Compound, Space group, Case, experimental value, Method, Remark, net spin moment [μB/atom]
cubic Co, Fm-3m, "AFM, alternating (111) planes", "Co (Fm-3m): net moment 1.75 μB/atom (extrapolated to 0 K, by extrapolation from cubic alloys)", WC, -, 0.00
MnFePd3Ni3, Pmmm, -, -, BLYP, -, 1.19
tetragonal HfVN2, P4/mmm, cell parameters taken from HfNbN2, -, DFT-PBEsol, -, 0.34
trilayer nickelate La4Ni3O8, -, "(001) biaxial strain, ε = -1%", -, DFT-PBE, -, 0.10
orthorhombic Sb2Fe2P3Cl3, Pmm2, -, -, DFT-PBE, -, 0.44
monoclinic CrMnPGe, Cm, -3% uniaxial strain parallel to [100], -, DFT (LDA), doubtful, 0.00
Fe2Co3Pd3, P4mm, -, -, DFT-PBEsol, -, 1.47
Eu2MoB2, Pnma, -, -, PBE+U, -, 2.85
Fe2Pt2PdNi, Cm, +2.4% uniaxial strain along [100], -, DFT-PBEsol, -, 1.24
cubic Ba2FeTaO6, Fm-3m, -, -, PBE+U, -, 0.50
tetragonal NdMn2Si2, I4/mmm, +1% uniaxial strain parallel to [001], "unstrained NdMn2Si2 (ThCr2Si2 type, I4/mmm): saturation moment per atom 1.03 μB (powder, 4.2 K, at 20 kOe, Faraday method)", DFT-r2SCAN, -, 1.49
orthorhombic Fe7Pt8Ni, Cmmm, -, -, AM05, -, 1.47